Calculated properties

formula  symmetry  system  functional  remark  result  expt.
Zr$_{2}$TiBi  Cmcm, no. 63  -2.25% uniaxial strain parallel to [001]  GGA-PBEsol  -  volume 21.7 Å^3/atom  -
TiGa7  Fm-3m  -1% biaxial strain in the (001) plane  GGA-PBEsol  -  volume 16.4 Å^3/atom  -
RuCo$_{4}$Ni$_{3}$  Pmmm, no. 47  -  GGA-PBEsol  -  formation energy 0.09 eV per atom  -
Ni3CoPt4  C2/m  -  PBEsol+DMFT  -  calculated band gap E$_{g}$ 0.00 eV  -
Ce$_{2}$AsCl$_{2}$I  P4mm, no. 99  -  DFT-LDA  -  total magnetic moment per atom 0.30 Bohr magnetons per atom  -
HfS2  P63/mmc  -  MS-PBEl  -  calculated band gap E$_{g}$ 0.35 eV  HfS2 (C6): band gap 1.96 eV (indirect)
CsLi$_{3}$S$_{2}$  P$\bar{4}$m2, no. 115  -  SevenNet-0 (machine-learned potential)  -  lowest ω$_{opt}$(Γ) (< 0 if imaginary) -202.6 cm⁻¹  -
SnSe  F$\bar{4}$3m, no. 216  -  RPA@r²SCAN  doubtful: it includes the strain energy of another functional's geometry  formation energy -0.05 eV per atom  SnSe (Pnma): formation enthalpy -21.5 kcal/mol (298 K)
CaIn$_{2}$BaCl$_{6}$  R3, no. 146  with the lattice vectors of CaIn$_{2}$PbCl$_{6}$  r²SCAN0  -  calculated band gap E$_{g}$ 5.30 eV  -
cubic In$_{2}$Ge$_{2}$O$_{7}$  -  (111) biaxial strain, ε = -1.5%  GGA-PBEsol  -  electron effective mass 0.20 m_0  -
Pt$_{2}$Cu$_{3}$  R$\bar{3}$m, no. 166  -  EAM (force field)  without LO-TO splitting  maximum zone-center phonon frequency (no LO-TO splitting) 255 cm⁻¹  -
ZrAu$_{4}$  I4/m, no. 87  (001) biaxial strain, ε = -1%  r²SCAN  -  strain along the (001) plane normal 1.565 %  -
Nb$_{2}$Zr$_{2}$CN$_{3}$  R$\bar{3}$m, no. 166  -  rev-vdW-DF2  -  volume 11.6 Å^3/atom  -
VNi$_{7}$  Fm$\bar{3}$m, no. 225  -  r²SCAN  doubtful  total magnetic moment per atom 0.30 Bohr magnetons per atom  -
Ba$_{2}$Mg$_{2}$Sb$_{2}$O  I4/mmm, no. 139  -  SevenNet-l3i5 (machine-learned potential)  -  VRH shear modulus G 19.23 GPa; isotropic Young's modulus in the Voigt–Reuss–Hill (VRH) scheme 50.10 GPa; elastic stiffness coefficient c$_{11}$ 73.51 GPa; elastic stiffness coefficient c$_{12}$ 46.93 GPa; elastic stiffness coefficient c$_{13}$ 26.60 GPa; elastic stiffness coefficient c$_{33}$ 50.30 GPa  -
BaSn  P4/mmm, no. 123  -  TPSS  doubtful  DOS within ~0.2 eV of E$_{F}$ 0.493 states/eV per atom; average v$_{F}$ 7.532 10⁵ m/s  -
Mg4PtRh  Cmmm  -  GGA-PBEsol  -  DOS within ~0.2 eV of E$_{F}$ 0.300 states/eV per atom  -
BaMg$_{2}$P$_{2}$O$_{8}$  P$\bar{3}$, no. 147  (0001) biaxial strain, ε = -2%  rSCAN  doubtful  m$_{h}$* (harmonic average over directions) 8.493 m_0  -
laitakarite (Bi4Se3)  R-3m  -1.2% uniaxial strain along [0001]  rVV10  -  volume 31.7 Å^3/atom  unstrained Bi4Se3 (R-3m): volume 30.08 Å³/atom (diffraction)
Zr3Ga3Al2  Pmmm  -  GGA-PBEsol  -  DOS within ~0.2 eV of E$_{F}$ 0.494 states/eV per atom; VRH shear modulus G 66.83 GPa; isotropic Young's modulus in the Voigt–Reuss–Hill (VRH) scheme 166.2 GPa; ν (Hill average) 0.243; longitudinal sound speed in the polycrystalline material 5.600 km s⁻¹; speed of sound (shear waves, polycrystal) 3.262 km s⁻¹  -
α-Ti$_{3}$Au  Pm$\bar{3}$m, no. 221  -  vdW-DF-cx  -  formation energy -0.27 eV per atom  -
Zr4Ni5Ag3Sn4  P-43m  -  GGA-PBEsol  -  volume 16.6 Å^3/atom  -
C$_{2}$I$_{4}$  P2$_{1}$/c, no. 14  at a pressure of 2 GPa  MACE-MPA-0+D3(BJ) (machine-learned potential)  doubtful: it relaxed to a cell whose proportions differ from the given one's by over 8%  volume 27.3 Å^3/atom  -
BaGaGeF  P4/nmm, no. 129  -  optB88-vdW  -  volume 22.4 Å^3/atom  -